Task: estimate the DFT (PBEsol) result for monoclinic CaSn₂O₅ (space group C2/c).
Answer: formation energy -2.0 eV/atom

Task: estimate the PET-MAD-S 1.6 (machine-learned potential) result for hexagonal Ta₄AuC₂P (space group P6̄m2).
Answer: formation energy -0.7 eV/atom

Q: What does WC give for tetragonal Fe₄CuAl₅ (space group P4/mmm) (remark: doubtful: it includes the strain energy of another functional's geometry)?
A: The formation energy is -0.3 eV/atom.

Q: What does DFT (r2SCAN) give for Ca2NbO4 (space group I4/mmm)?
A: The formation energy is -3.0 eV/atom.

Q: What does DFT (r2SCAN) give for LiNbO3-type ZnGeO3 (space group R3c)?
A: The formation energy is -1.7 eV/atom.

Task: estimate the RPA@r²SCAN result for tetragonal TaIr₂Al₅ (space group I4/mmm).
Answer: formation energy -0.6 eV/atom

Q: What does DFT (PBEsol) give for monoclinic Na₂ScSbSe₄ (space group P2/m)?
A: The formation energy is -1.1 eV/atom.

Task: estimate the AM05 result for hexagonal W₂InC (space group P6₃/mmc) (remark: doubtful: it includes the strain energy of another functional's geometry).
Answer: formation energy 0.2 eV/atom

Q: What does PET-OMAD-S+D3(BJ) (machine-learned potential) give for SbSeCl (space group C2)?
A: The formation energy is -0.5 eV/atom.

Q: What does DFT (PBEsol) give for monoclinic LaAuO₂ (space group P2/c)?
A: The formation energy is -2.2 eV/atom.

Q: What does DFT (PBEsol) give for Cs2Sr2PAs (space group P4mm)?
A: The formation energy is -0.8 eV/atom.

Task: estimate the RPA@PBEsol result for cubic Ni₇Ag (space group Fm3̄m) (remark: doubtful: it includes the strain energy of another functional's geometry).
Answer: formation energy 0.1 eV/atom

Task: estimate the DFT (PBEsol) result for hexagonal Ti₅W (space group P6/mmm).
Answer: formation energy 0.1 eV/atom

Task: estimate the DFT (LDA) result for tetragonal LiGa₂PSe₂ (space group I4̄m2).
Answer: formation energy -0.7 eV/atom

Q: What does DFT (PBEsol) give for CsLiZrF6 (space group P-31c)?
A: The formation energy is -3.4 eV/atom.

Task: estimate the DFT (LDA) result for triclinic P₂S₇ (space group P1̄) (remark: doubtful: it includes the strain energy of another functional's geometry).
Answer: formation energy -0.3 eV/atom

Q: What does DFT (r2SCAN) give for C12H8Br2CuN4 (space group P-1) (remark: doubtful: it includes the strain energy of another functional's geometry)?
A: The formation energy is 0.0 eV/atom.

Q: What does hybrid DFT (HSE06) give for orthorhombic Sc₅SbTe₄ (space group Immm)?
A: The formation energy is -1.2 eV/atom.

Q: What does PET-OMAD-S (machine-learned potential) give for MgAg2TeSe4 (space group Imma) (Imma order with 46% unlike pairs)?
A: The formation energy is -0.3 eV/atom.

Q: What does HSE06+D3(BJ) give for triclinic C₆H₁₄N₄O₄Te₂ (space group P1̄) (remark: doubtful: it includes the strain energy of another functional's geometry)?
A: The formation energy is -0.3 eV/atom.

Q: What does MACE-MPA-0 (machine-learned potential) give for NiCdC6N6 (space group Fm-3m)?
A: The formation energy is 0.4 eV/atom.

Task: estimate the vdW-DF2 result for trigonal Ba₃Mg₂Cu₂Bi₄ (space group P3̄m1).
Answer: formation energy -0.7 eV/atom

In the lab, MoTe2 (P21/m) shows a formation enthalpy of -84 kJ/mol (powder, 298.15 K, quoted from O'Hare and Hope).
Task: estimate the DFT (LDA) result for monoclinic MoTe₂ (molybdenum ditelluride) (space group C2/m).
Answer: formation energy -0.2 eV/atom

Task: estimate the GAM result for monoclinic In₄GaSb₂As₃ (space group Cm).
Answer: formation energy -0.1 eV/atom

Q: What does PET-OMat-S (machine-learned potential) give for hexagonal Ni₆ZnPb (space group P6̄m2)?
A: The formation energy is 0.0 eV/atom.

Q: What does DFT (LDA) give for triclinic BiTe₂Br₄ (space group P1̄)?
A: The formation energy is -0.7 eV/atom.

Task: estimate the DFT (PBEsol) result for trigonal Sr₂MgTe₃ (space group P3̄m1).
Answer: formation energy -1.4 eV/atom

Task: estimate the rVV10 result for TiFe2Ga (space group P4/mmm).
Answer: formation energy -0.3 eV/atom

Q: What does rev-vdW-DF2 give for trigonal Al₂BN₂Sb (space group P3m1)?
A: The formation energy is -0.5 eV/atom.

Q: What does DFT (r2SCAN) give for monoclinic Ga₂Al₃AsSb₄ (space group Cm)?
A: The formation energy is -0.3 eV/atom.

Task: estimate the DFT (LDA) result for cubic K₂NbRuO₆ (space group Fm3̄m) (remark: doubtful: it includes the strain energy of another functional's geometry).
Answer: formation energy -2.3 eV/atom

Task: estimate the DFT (LDA) result for orthorhombic Rb₄ZrTiP₄ (space group I222) (remark: doubtful: it includes the strain energy of another functional's geometry).
Answer: formation energy -0.6 eV/atom